DFT results

PBE gives Hf₂O₈SiZr in P2, no. 3 (in the Hf₂ZrTiO₈ lattice) a mean distance to the nearest neighbour of 1.969 Å and a mean distance from the Si site to its 6 nearest neighbours of 1.893 Å. PBEsol gives kesterite copper zinc tin selenide in I4̄, no. 82 (uniaxial [110] strain of -2%) a lattice constant c of 11.47 Å, a density of 5.773 g/cm³, a mean distance to the nearest neighbour of 2.414 Å, a shortest distance from Sn to its first shell of neighbours of 2.582 Å, a longest distance from Sn to its first shell of neighbours of 2.591 Å and a mean transverse strain of 0.644 %. Measurements on unstrained Cu2ZnSnSe4 (I-4) find a density of 5.67 g/cm³. Measurements on unstrained Cu2ZnSnSe4 (tetragonal, I-4) find c = 11.347 Å. PET-OMAD-S (machine-learned potential) predicts that CuSe₄Zr₂ in Fd3̄m, no. 227 (under biaxial strain of +1% in the (110) plane) has a volume of 22.6 Å³ per atom. PBEsol predicts that grattarolaite (Fe₃O₇P) (remark: not the ground state) has a lowest optical phonon at the zone centre (negative if imaginary) of 49.98 cm⁻¹. PET-OMat-S (machine-learned potential) predicts that NNbO in I4₁md, no. 109 (uniaxial [110] strain of -1%) has an energy relative to the unstrained cell of 0.632 meV/atom and a uniaxial stress, positive in tension of -1.473 GPa. PET-OMat-S (machine-learned potential) gives MoNiP in P-62m a volume of 12.3 Å³ per atom. When MoNiP (P-62m) is measured, the volume is 12.24 Å³/atom (diffraction). PBEsol predicts that CdHgS₄Zn₂ in P3m1, no. 156 has a volume of 22.1 Å³ per atom. r2SCAN predicts that defect chalcopyrite cadmium gallium sulfide in I4̄, no. 82 has an elastic constant C33 of 60.04 GPa, an elastic constant C44 of 34.96 GPa, a Poisson's ratio (Hill average) of 0.273, a longitudinal speed of sound in a polycrystal of 4.343 km/s, a transverse speed of sound in a polycrystal of 2.427 km/s and an elastic Debye temperature of 283.4 K. In the lab, CdGa2S4 (phase not stated) shows a Debye temperature of 394 K (100 K, calorimetric, effective value from heat capacity at the stated temperature). RPBE gives CuIr in R3̄m, no. 166 (initialized in the C2/m phase) (remark: doubtful) a density of states within about 0.2 eV of the Fermi level of 1.186 states/eV per atom and an energy relative to the CuPt type structure of -9.24 meV/atom. PBE+D3(BJ) gives GeLi₂O₆Te in R3, no. 146 a theoretical smallest direct gap of 1.781 eV. When it is measured, the band gap is 4.65 eV (powder, diffuse reflectance). PBEsol predicts that CuInO in P2/c, no. 13 has a theoretical band gap of 0.00 eV. HSE06@PBE predicts that Zn2HfSnO6 in R3 has a theoretical smallest direct gap of 4.567 eV. LDA gives Ag₂K₂SeTe in P4mm, no. 99 a mean electron effective mass of 0.10 electron masses. PBEsol predicts that chromium difluoride (CrF₂) in P2₁/c, no. 14 (uniaxial [100] strain of +2.25%) has a mean electron effective mass of 2.56 electron masses. PET-OMat-S (machine-learned potential) gives MnCoSb2As2 in Pm (at 16 GPa) a volume of 16.2 Å³ per atom. LDA gives Al₂CoRh in P4/mmm, no. 123 (uniaxial [100] strain of -1.5%) a density of states within about 0.2 eV of the Fermi level of 0.384 states/eV per atom and a mean Fermi velocity of 3.662 10⁵ m/s. PBE gives ordered Cd₀.₅Zn₀.₅S in P3m1, no. 156 (in the CdZnSe₂ lattice) a theoretical smallest direct gap of 1.086 eV. PBE predicts that AlS₃Zr₂ in P3̄m1, no. 164 (at a pressure of 0.5 GPa) has a density of 4.657 g/cm³, a mean distance to the nearest neighbour of 2.566 Å and a mean distance from the Al site to its 12 nearest neighbours of 3.153 Å. PBE+D4 predicts that Al₃As₂P in C222₁, no. 20 (remark: doubtful: it includes the strain energy of another functional's geometry) has a formation energy of -0.49 eV per atom. SevenNet-0 (machine-learned potential) gives OSn₆ in P3̄1m, no. 162 (remark: without LO-TO splitting) a highest zone-center phonon frequency of 191 cm⁻¹. optB88-vdW gives ordered Sn₀.₈₇₅Si₀.₁₂₅C in P3m1, no. 156 (in the Ge₇SiC₈ lattice) a density of states within about 0.4 eV of the Fermi level of 0.168 states/eV per atom. LAK gives O₂SnZn in P4mm, no. 99 a mean electron effective mass of 0.53 electron masses. PBE+U predicts that CoFe₂Li₃O₆ in C2/m, no. 12 has a net magnetic moment of 0.00 μB per atom. r2SCAN+rVV10 gives a free-standing 2D crystal of NbS₆W₂ (isotropic in-plane strain of +1%) a density of states within about 0.2 eV of the Fermi level of 0.293 states/eV per atom.